First-principles data

When a (100) slab of Co2Sb (P4/nmm, tetragonal) (thickness t = 7.4 Å) is calculated with PBEsol, the density of states within about 0.2 eV of the Fermi level is 1.305 states/eV per atom, the spin polarisation near the Fermi level is -46.60 % and the largest spin moment on one atom is 1.560 μB.
We ran MACE-MPA-0 (machine-learned potential) on Cd2Zn2S3Se (Amm2, orthorhombic) and found that its formation energy is -0.7 eV/atom.
We ran PBEsol on the neutral point defect Sn(Zn) in SnZnCTe (R3m, rhombohedral) (supercell of 28 atoms) and found that its largest shift of a host atom is 0.207 Å.
We ran PBE on monoclinic Nb6C5 and found that its lattice constant a is 5.495 Å, its lattice constant b is 9.491 Å, its lattice constant c is 5.481 Å, its density is 7.618 g/cm³, its mean distance to the nearest neighbour is 2.147 Å and its β of the conventional cell is 109.7 °. In experiments on it, a = 5.447, b = 9.435, c = 5.447 Å (diffraction, on the paper's own axes).